Ni2NaK2F7 [I4/mmm, #139] by r2SCAN meta-GGA → magnetization M 0.00 Bohr magnetons per atom
Lu2Si2O7 [C2/m, #12], (001) biaxial strain, ε = +3% by SCAN → calculated min. direct gap 4.926 eV [lab value: unstrained Lu2Si2O7 (C2/m): optical gap 7.15 eV (10 K, exciton peak in synchrotron VUV luminescence excitation)]
Co7Fe [P-6m2, #187], (0001) biaxial strain, ε = +1.6% by GGA-PBEsol (remark: doubtful) → elastic strain energy 8.095 meV per atom
ordered PbSe0.25S0.25Te0.5 [P2/m, #10] by GGA-PBE (remark: doubtful: it includes the strain energy of another functional's geometry) → heat of formation -0.46 eV per atom
TiReS2Se2 [P3m1, #156], under 1.5 GPa pressure by PBE+D3(BJ) → average DOS within approximately ±0.2 eV of the Fermi level 0.762 states/eV per atom
hexagonal Gd2O3 [P-3m1] by GGA-PBEsol (remark: without LO-TO splitting) → top zone-centre optical mode 473 cm^-1 [lab value: Gd2O3 (Ia-3): highest zone-centre phonon 569 cm⁻¹ (powder, Raman)]
ordered Sc0.75In0.25N [C2/m, #12], C2/m-type order, 38% pairs of dissimilar atoms by r2SCAN meta-GGA → configurational energy relative to the ordered C2/m structure containing 46% unlike pairs -1.397 meV per atom
marcasite FeTe2 [Pnnm, #58] by GGA-PBE (remark: doubtful: it includes the strain energy of another functional's geometry) → heat of formation -0.12 eV per atom [lab value: formation enthalpy -17.3 kcal/mol, or -0.25 eV/atom (ε, 298 K)]
NbBiBr8 [C2/m, #12], (001) biaxial strain, ε = +0.75% by HSE06@PBE → calculated min. direct gap 1.417 eV
TaLaBa2O6 [R-3, #148], (0001) biaxial strain, ε = +4.5% by GGA-PBE → me* 0.72 m0
GeSi2P4 [P2_1/m, #11], (100) biaxial strain, ε = -2.4% by PET-OMat-S (machine-learned potential) → elastic strain energy 8.069 meV per atom, average in-plane stress (σxx + σyy)/2 (tensile > 0) -2.263 GPa
SnGe2Si2 [Cm] by GFN1-xTB (tight binding) → cell volume per atom 24.6 Å³/atom
VNb2TaO10 [P-4, #81] by HSE06 hybrid DFT → calculated VBM–CBM gap 3.47 eV
Fe4Zr3Sb2 [P-62m, #189], uniaxial strain ∥ [11-20]: +3% by MACE-MPA-0 (machine-learned potential) → cell volume per atom 18.0 Å³/atom
NbW3Se6Te2 [Pm] by PW91 (remark: doubtful) → average DOS within approximately ±0.4 eV of the Fermi level 0.279 states/eV per atom
NbTaAlYO8 [P2, #3], at the lattice parameters of YScTaNbO8 by GGA-PBEsol (remark: doubtful) → me* 2.93 m0
Ca3SbN [Pm-3m, #221], +2% strain along [110], no Poisson relaxation by PW91 → elastic strain energy 3.219 meV per atom, uniaxial stress (tension positive) 2.353 GPa
PdPt3GeSi3 [Pm, #6], (100) biaxial strain, ε = +1.5% by r2SCAN meta-GGA → unit-cell parameter a 5.571 Å, b-axis length 3.654 Å, c 6.134 Å, theoretical density 11.28 g cm⁻³, average nearest-neighbor distance ⟨dNN⟩ 2.435 Å, distance from silicon to the closest atom in its first coordination shell 2.404 Å
Ba2SrTi3O9 [Cmmm], +1.6% uniaxial strain along [100], other dimensions held by rigid-ion Morse (force field) → elastic strain energy 3.000 meV per atom, uniaxial stress (tension positive) 4.697 GPa
B6N5P [P-6m2, #187], under 4 GPa pressure by GFN1-xTB (tight binding) (remark: doubtful: it relaxed to a cell whose proportions differ from the given one's by over 8%) → cell volume per atom 9.3 Å³/atom
ScAlGaN3 [C2/c] by GGA-PBE → cell volume per atom 10.0 Å³/atom
ScTe2Sb3Se [R3m, #160], (10-10) biaxial strain, ε = -1% by DFT-LDA (remark: doubtful) → average DOS within approximately ±0.2 eV of the Fermi level 0.159 states/eV per atom
TiNbPb2O6 [I4mm, #107] by GGA-PBEsol → cell volume per atom 12.6 Å³/atom
Al5InSb6 [P31m], -2% biaxial strain in the (0001) plane by DFT-LDA (remark: without LO-TO splitting) → top zone-centre optical mode 330 cm^-1